DFT results

[r2SCAN+D3(BJ)] nitrogen (space group #194), +4.5% uniaxial deformation along [11-20]: lowest zone-centre optic mode frequency (negative when imaginary) = -58.00 cm⁻¹
[r²SCAN] BaAuCu (space group #187): basal-plane ρλ = 19.46 10⁻¹⁶ Ω m², out-of-plane (c-axis) ρλ product = 33.75 10⁻¹⁶ Ω m²
[LDA] magnesium hexafluorotitanate (space group #225) (remark: doubtful): mh* (harmonic average over directions) = 3.219 m_0
[HSE06+D3(BJ)] Sb4Se3 (space group #62): computed bandgap energy = 1.9 eV
[PBEsol] Na2NiO2 (space group #166): DOS within ~0.2 eV of EF = 0.435 states/eV per atom, spin polarization P close to the Fermi level = 75.69 %, highest spin magnetic moment among all atomic sites = 1.011 μ_B
[PBEsol] YZnNiGe2 (space group #119): lowest zone-centre optic mode frequency (negative when imaginary) = 55.98 cm⁻¹, e-ph resistivity at 300 K (I ∥ ab) = 14.70 uOhm cm, phonon-induced electrical resistivity in the c direction at 300 K = 21.37 uOhm cm, total EPC strength λ = 0.219, mean free path of electrons at 300 K = 13.45 nm
[r²SCAN] K2CdSiS4 (space group #121): average volume per atom = 24 Å³ per atom
[PBEsol] CrVO4-type indium vanadate: average volume per atom = 14 Å³ per atom; vs experiment: volume 13.53 Å³/atom (diffraction)
[HSE06] CuAg2Al3S6 (space group #5): computed bandgap energy = 2.6 eV
[r²SCAN] Ru2Ni (space group #139): formation energy = 0.2 eV atom⁻¹
[HSE06] MgYZn2Ga (space group I-4m2), on the lattice of MgYZn2Pb (remark: without LO-TO splitting): maximum zone-center phonon frequency (no LO-TO splitting) = 224 cm⁻¹
[PET-MAD-S 1.6 (machine-learned potential)] Sc2InN3 (space group P-3m1): average volume per atom = 12 Å³ per atom
[PBEsol] ZrTaNb2 (space group #225): formation energy = 0.1 eV atom⁻¹
[MN15-L] Pb3ZnSe2Te2 (space group #38): CBM effective mass = 0.20 m_0
[optB88-vdW] Cu2In (space group #63): formation energy = 0.1 eV atom⁻¹; vs experiment: Cu2In (η, P63/mmc): formation enthalpy -24 kJ/mol
[HSE06+BSE] MgCa2F6 (space group #162), -3% uniaxial deformation along [0001]: binding energy of the first direct exciton = 1.506 eV, lowest optically allowed excitonic transition energy = 7.460 eV, real part of the complex refractive index at 589 nm with excitonic effects = 1.515
[HSE06+BSE] baddeleyite-type hafnium oxide, (010) in-plane biaxial strain of -1%: real part of the complex refractive index at 589 nm with excitonic effects = 2.229; vs experiment: HfO2 (monoclinic, P21/c): refractive index 1.88 (film, at 630 nm, sputtered 120 min, 410 nm thick, spectrophotometry)
[AM05] CrB-type zirconium monosilicide: computed bandgap energy = 0.0 eV; vs experiment: ZrSi (phase not stated): band gap 0 eV (metallic, no gap)
[PET-MAD-S 1.6 (machine-learned potential)] HgSn4Se5 (space group #87): average volume per atom = 26 Å³ per atom
[PBEsol+SOC] SrPdCu4 (space group #187): DOS within ~0.2 eV of EF = 0.296 states/eV per atom
[r²SCAN] CdZnPbO4 (space group Imma): formation energy = -1.2 eV atom⁻¹
[HSE06] silver gallium selenide (space group #115): computed minimum vertical band gap = 0.937 eV; vs experiment: AgGaSe2 (chalcopyrite, I-42d): band gap 1.8 eV (298 K)
[HSE06] Pb3Ge2Si (space group Imm2), on the lattice of Sn3Ge2Si: computed bandgap energy = 0.0 eV
[PBEsol] Cu3Ga3SiSe8 (space group #81): lowest zone-centre optic mode frequency (negative when imaginary) = 58.21 cm⁻¹